Computed values

HgZnSe2 (space group P-4m2) by r2SCAN+rVV10 => bulk modulus 60 GPa
BaSr3O4 (space group Pm-3m) by PBE0 => calculated Eg 4.65 eV
rubidium silver lutetium fluoride (Rb2AgLuF6) (space group P2_1/c) by HSE06 => high-frequency dielectric constant 2.14, frequency of the softest optical mode at the Brillouin-zone center 37 1/cm, highest phonon frequency at Γ with the non-analytical term correction 487 1/cm
CaTa2Al4 (space group I4/mmm) by r²SCAN => magnetization M 0.00 μ_B/atom
Hf-W compound HfW7 (space group P4/mmm), (113) facet by r²SCAN => E_surf 3.49 J m-2
bismuth vanadium oxide (Bi24V2O41) (space group P222) by PBEsol => average volume per atom 15.9 A^3/atom
Th6Mn23-type Y6Fe23 (space group Fm-3m) by r²SCAN => ρ_calc 6.82 g cm⁻³, E_hull (compound itself excluded from the hull) -16 meV atom⁻¹, crystal binding energy relative to isolated atoms 4.57 eV atom⁻¹, electronic DOS g(EF) 0.37 per eV per atom
scandium silicide (Sc2Si) (space group Pnma), (201) facet by r2SCAN+rVV10 => E_surf 1.68 J m-2
K-Pt-Pb compound KPtPb4 (space group Immm) by r²SCAN => formation energy from the elements -0.25 eV atom⁻¹
manganese boride (Mn3B) (space group Cmcm) by r²SCAN => ρ_calc 6.77 g cm⁻³, E_hull (compound itself excluded from the hull) 18 meV atom⁻¹, crystal binding energy relative to isolated atoms 4.19 eV atom⁻¹, electronic DOS g(EF) 0.23 per eV per atom
calcium cobalt oxide (CaCo2O4) (space group Pmmn) by r2SCAN+U => ρ_calc 4.93 g cm⁻³, E_hull (compound itself excluded from the hull) -36 meV atom⁻¹
AlSiTe3 (space group P-31m) by r²SCAN => electronic contribution to the dielectric constant from r2SCAN 10.10
Bi2OS2 (space group P4/nmm) by vdW-DF-cx => magnetization M 0.00 μ_B/atom
zinc vanadium nitride (Zn2VN3) (space group Cmc2_1) by G0W0 with spin-orbit coupling => calculated Eg 2.36 eV [experimental value: Zn2VN3 (alloy, P63mc): band gap 2.15 eV (film, optical transmittance edge)]
NiAl2 (space group I4/mmm), (101) surface, no spin by r²SCAN => work function Φ 4.45 eV
Bi4TeS5 (space group C2/m) by r2SCAN+rVV10 => ρ_calc 6.31 g cm⁻³, E_hull (compound itself excluded from the hull) 135 meV atom⁻¹, crystal binding energy relative to isolated atoms 3.07 eV atom⁻¹
orthorhombic ZnSnN2 (space group Pna2_1) by Boltzmann equation in r2SCAN => ratio of coherence conductivity κc to total lattice thermal conductivity κL at room temperature (BTE with the r2SCAN functional) 0.49 %, κph anisotropy ratio (max/min, 300 K, r2SCAN-BTE) 1.06, κ_lat along the lowest-conductivity axis (T = 300 K, BTE, r²SCAN) 44.19 W/(m K), r2SCAN BTE mode-averaged phonon linewidth normalized by frequency at room temperature 0.41 %, average lattice thermal conductivity at room temperature (r2SCAN) 45.4 W/(m K)
calcium gold silicide (CaAu6Si2) (space group R-3m) by r²SCAN => average volume per atom 19.7 A^3/atom
HfW2O8 (space group C2/m), temperature: 300, mass of: W, mass: 96.0 by Boltzmann equation in r2SCAN+rVV10, with W's mass set to 96 => coherence fraction κC/(κP + κC) at room temperature from r2SCAN BTE calculations with one element's mass modified 9.55 %, four-phonon contribution to the total scattering rate of heat-carrying phonons at room temperature with one element's mass modified (BTE, r2SCAN) 13.1 %, mean free path above which phonons carry half of the heat at room temperature (Boltzmann transport equation, r²SCAN, altered mass for one element) 21.2 nm, a-axis lattice thermal conductivity κ_lat at room temperature with mass substitution on one element (r2SCAN, phonon BTE) 4.06 W/(m K), κl,b (300 K, BTE, r2SCAN, mass substitution on one element) 4.65 W/(m K), lattice thermal conductivity along the c axis at room temperature (BTE, r2SCAN, one element's mass modified) 2.14 W/(m K)
LaMnSbO6 (space group P312) by r2SCAN+U => ρ_calc 5.74 g cm⁻³, E_hull (compound itself excluded from the hull) -44 meV atom⁻¹
ordered Mg0.2Zn0.8Te (space group I-4), gap: own, wavelength: 1550, thickness: 500 by r2SCAN with independent particles and HSEsol's gap, at 1550 nm => refractive index n at 1550 nm (below the direct band gap) 2.678, Δn at 1550 nm (for hν < direct Eg) 0.001
NdBi2 (space group Cmcm), no spin by r2SCAN+rVV10 (remark: 4f levels left out) => calculated Eg 0.00 eV
α-As2Te3, (40-1) facet by r2SCAN+D4 => E_surf 0.24 J m-2
hafnium selenide (HfSe) (space group P-6m2) by r2SCAN+rVV10 => intraband plasma frequency for a-axis polarisation 0.86 eV, plasma frequency along the b axis 0.86 eV, ωp,c 1.14 eV, max. eigenvalue of the ωp tensor 1.14 eV
KMgAs (space group P4/nmm) by HSE06 => calculated direct band gap 1.98 eV
Co-Al compound Co2Al (space group P4/mmm) by r²SCAN => maximum magnetic moment on an individual atom 2.17 μ_B, saturation magnetization 0.85 T, magnitude of the spin polarisation P at the Fermi energy 40 %, energy advantage of parallel spin alignment over the best alternative arrangement 23 meV per magnetic atom
NaP4N7 (space group C2/c), (201) facet by r²SCAN (remark: perhaps lowered by a distortion) => E_surf 1.60 J m-2
Cu4Te5Se (space group Pmmn) by r²SCAN => formation energy from the elements -0.01 eV atom⁻¹
A15 Nb3Sb by the Boltzmann equation for a metal (on r2SCAN's electron-phonon coupling, with PBEsol's spin-orbit correction) => conduction-electron mean free path at room temperature calculated with r2SCAN plus any correction for spin-orbit interaction 5.0 nm, phonon-limited electrical resistivity at room temperature (r2SCAN, including any spin-orbit correction) 74.01 μΩ-cm, r2SCAN square-wire resistivity ρ (w = 8 nm, T = 300 K, any SOC correction included) 103.7 μΩ-cm, Drude relaxation time at room temperature 12.67 fs, maximum-to-minimum directional resistivity ratio from r2SCAN with any spin-orbit coupling correction 1.00, electrical resistivity due to phonon scattering at room temperature in the direction of highest conductivity (r²SCAN plus any spin-orbit coupling correction) 74.01 μΩ-cm
aluminum titanium oxide (AlTi2O5) (space group Cmcm) by HSE06 => formation energy from the elements -3.14 eV atom⁻¹
zirconium ruthenium oxide (Zr3RuO) (space group Cmcm) by r²SCAN => mean interband contribution to Im ε between 800 and 2500 nm 37.0, average 700–1350 nm optical absorption per particle volume for a small spherical nanoparticle in water 5.0 μm² per μm³, average 400–700 nm optical absorption per particle volume for a small spherical nanoparticle in water 13.8 μm² per μm³
MgZnS2 (space group Pna21) by an optimally tuned hybrid (PBE-based, with a spin-orbit correction) => calculated band gap indirectness (E_dir − Eg) from the optimally tuned hybrid 0.00 eV